* O47 Sb32 Te1 (P1, No. 1): r2SCANh atomic volume 18.3 Å³ per atom
* CsC9 (P63/mmc): DFT-r2SCAN atomic volume 14.2 Å³ per atom
* Co1 Mn1 Pt2 (P2/m, No. 10): DFT-r2SCAN atomic volume 14.1 Å³ per atom
* Lu1 Te2 (P-3m1, No. 164): vdW-DF-cx atomic volume 31.1 Å³ per atom
* terbium sesquibromide (Tb2Br3) (C2/m, No. 12): r2SCAN+rVV10 atomic volume 29.4 Å³ per atom
* Ge1 Ni1 Sb2 (P2_1/c, No. 14): DFT-r2SCAN atomic volume 21.7 Å³ per atom
* Cs3 Nb1 S4 (Pnma, No. 62): DFT-HSE06 atomic volume 37.3 Å³ per atom
* ordered Hf0.5Ti0.5Pd3 (P6_3/mmc, No. 194): DFT-r2SCAN atomic volume 15.3 Å³ per atom
* V2Mo2O11 (P-1): r2SCAN+rVV10 atomic volume 13.2 Å³ per atom
* Bi2 O1 S1 Te1 (P4/nmm, No. 129): r2SCAN+D4 atomic volume 24.6 Å³ per atom
* O4 Sn2 Th1 (I4/mmm, No. 139): DFT-r2SCAN atomic volume 16.9 Å³ per atom
* RbSr2La2BiCu3O10 (P-1): DFT-r2SCAN atomic volume 15.2 Å³ per atom
* Ti2AuN MAX phase: DFT-r2SCAN atomic volume 13.3 Å³ per atom
* Ta2NbN3 (P-6): DFT-r2SCAN atomic volume 11.4 Å³ per atom
* Cu16 Nb6 O48 Ta9 W1 (C2, No. 5): DFT-r2SCAN atomic volume 13.8 Å³ per atom
* Bi1 Mg8 O40 Rh1 Sn14 (P1, No. 1): DFT-HSE06 atomic volume 12.9 Å³ per atom
* YbSc2ZrS6 (C2/m): r2SCAN+rVV10 atomic volume 22.4 Å³ per atom
* Al1 Pd5 Si1 (P4/mmm, No. 123): DFT-r2SCAN atomic volume 14.8 Å³ per atom
* Cs1 In2 Te4 (P-1, No. 2): r2SCAN+rVV10 atomic volume 40.9 Å³ per atom
* sodium nitrate (NaNO3) (Pnma, No. 62): r2SCAN+rVV10 atomic volume 11.5 Å³ per atom; vs measured: NaNO3 (R-3c): volume = 12.28 Å³/atom (diffraction)
* Bi1 I1 Sr2 (I4_1/amd, No. 141): r2SCAN+rVV10 atomic volume 39.5 Å³ per atom
* Al3 Cu2 Er1 (P6/mmm, No. 191): DFT-r2SCAN atomic volume 16.2 Å³ per atom
* Al3 Li3 Mg1 Mn1 O8 (R-3m, No. 166): r2SCAN+U atomic volume 8.7 Å³ per atom
* C1 Pt26 Rh6 (Pm-3m, No. 221): DFT-r2SCAN atomic volume 14.8 Å³ per atom
* PbBiTe4 (P-3m1): r2SCAN+rVV10 atomic volume 34.2 Å³ per atom
* Rb2CaMgF6 (P4/mbm): DFT-r2SCAN atomic volume 15.4 Å³ per atom
* Al2 Rh3 Ti1 (P4/nmm, No. 129): r2SCAN-L atomic volume 13.9 Å³ per atom
* wulfenite (lead molybdate): r2SCAN+rVV10 atomic volume 14.7 Å³ per atom; vs measured: volume = 14.90 Å³/atom (diffraction)
* C6 Li1 Y9 (P-31m, No. 162): DFT-r2SCAN atomic volume 21.7 Å³ per atom
* Ga4 Pt4 Si3 Zn1 (R3m, No. 160): DFT-r2SCAN atomic volume 16.7 Å³ per atom
* half-Heusler HfPtSn: r2SCAN+rVV10 atomic volume 21.0 Å³ per atom; vs measured: volume = 20.94 Å³/atom (diffraction)
* Zn7Ge(SH)12Cl4 (C2): DFT-r2SCAN atomic volume 18.9 Å³ per atom